{"compound": "elemental silver", "space_group": "Fm-3m, No. 225", "system": "(110) plane strained biaxially by -0.75%", "method": "LDA", "volume [Å³ per atom]": 15.9, "measured": "unstrained Ag (Fm-3m): volume 17.05 Å³/atom (293 K, diffraction)"}
{"compound": "GeGaSbSe", "space_group": "P3m1", "method": "r2SCAN+rVV10", "mean electron mass [electron masses]": 0.18}
{"compound": "BeZnTe2", "space_group": "P-4m2", "method": "r2SCAN", "calculated smallest direct gap [eV]": 2.466}
{"compound": "Sr2AuAl", "space_group": "R3m, No. 160", "method": "WC", "bulk modulus [GPa]": 26}
{"compound": "Mg2Cd4ZnS7", "space_group": "R3m, No. 160", "method": "PBEsol", "mean electron mass [electron masses]": 0.17}
{"compound": "MgZn3Zr4Rh4", "space_group": "I4mm", "system": "-0.8% uniaxial strain along [001]", "method": "optB88-vdW", "density of states within about 0.4 eV of the Fermi level [states/eV per atom]": 0.621}
{"compound": "Ba2PdCu", "space_group": "R3m, No. 160", "method": "PBEsol", "density of states within about 0.2 eV of the Fermi level [states/eV per atom]": 0.905, "shear modulus (Hill average) [GPa]": 7.42, "Young's modulus (Hill average) [GPa]": 19.73, "elastic constant C11 [GPa]": 48.30, "elastic constant C12 [GPa]": 22.41, "elastic constant C13 [GPa]": 6.96}
{"compound": "LaFeSi2", "space_group": "C2/m, No. 12", "method": "r2SCAN", "lattice constant a [Å]": 6.798, "lattice constant b [Å]": 3.926, "lattice constant c [Å]": 5.871, "density [g/cm³]": 5.765, "mean distance to the nearest neighbour [Å]": 2.532, "mean distance from La to its 20 nearest neighbours [Å]": 3.500}